Formula  Space group  System  Theory  Remark  Computed VBM–CBM gap [eV]  experimental value
GeSi3O8  C2/m  +1.6% biaxial strain in the (001) plane  DFT-PBE  -  3.3  -
Al1 B3 N4  Imm2, no. 44  -  PBE+D3(BJ)  -  2.3  -
ScAlO3 (scandium aluminate)  R3c, no. 161  -  DFT-r2SCAN  -  5.3  -
SnGeC4  P3m1  -  DFT-r2SCAN  doubtful: the gap is so narrow that the bands may be crossed or inverted  0.0  -
Al3Si6N11  P4bm  -  HSE06@PBE  -  2.4  -
Hf2 N6 Nb1 Ti3  C2/m, no. 12  (001) biaxial strain, ε = -2%  DFT-r2SCAN  -  0.0  -
PbF4 (lead tetrafluoride)  I4/mmm, no. 139  at 2 GPa  HSE06@PBE  -  3.7  -
InAlAsSb  P3m1  -  DFT-PBEsol  doubtful: the gap is so narrow that the bands may be crossed or inverted  0.0  -
M'-type yttrium tantalate  -  -  PBE0@PBE  -  6.6  optical gap 5.1 eV (at an unstated temperature, from absorption and luminescence, on a powder)
Mo2 N7 W5  P-6m2, no. 187  uniaxial strain ε = +1% along [0001]  DFT-PBEsol  -  0.0  -
HfSiO4 (hafnium orthosilicate)  P2_1, no. 4  -  B3LYP+D3(BJ)  -  6.5  HfSiO4 (amorphous): band gap 6.0 eV
Al3 As1 In3 Sb5  Pmm2, no. 25  under biaxial strain of +2% in the (001) plane, other dimensions fixed  DFT-r2SCAN  -  0.6  -
F1 H3 Hg1 Mg1  Amm2, no. 38  at 2 GPa  DFT-PBEsol  doubtful: the gap is so narrow that the bands may be crossed or inverted  0.1  -
Ba3 Hf1 O9 Ti2  Pmm2, no. 25  uniaxial strain ε = -1.6% along [010]  DFT-r2SCAN  -  2.6  -
NaSi (sodium silicide)  C2/c, no. 15  -  vdW-DF-cx  -  1.1  -
AlGaB2N4  Amm2  +2% uniaxial strain along [001]  HSE06@PBE  -  4.3  -
Ge1 Hf5 N8  Pm, no. 6  -  DFT-PBEsol  -  1.3  -
β-InSe  P63/mmc  -  DFT (LDA)  -  0.2  band gap 1.28 eV
Ag1 Cl3 Li2  Immm, no. 71  (100) biaxial strain, ε = +2.4%  GW (G₀W₀@PBE)  -  4.5  -
ordered In0.5Ga0.5YN2  P-42m, no. 111  (100) biaxial strain, ε = -0.75%  PBE0@PBE  -  2.2  -
PtCd2Zn  P4/mmm  -  LAK  -  0.0  -
As2 Mg4 Se1  P-6m2, no. 187  -  DFT (LDA)  -  0.5  -
Ca1 Cd2 P2  P-3m1, no. 164  uniaxial strain ε = +1.6% along [11-20]  GW (G₀W₀@PBE)  -  1.3  unstrained Ca1 Cd2 P2 (P-3m1): band gap 1.58 eV (powder, photoluminescence)
ordered Cd0.5Hg0.5Cl2  -  two-dimensional crystal  PBE+D3  -  2.7  -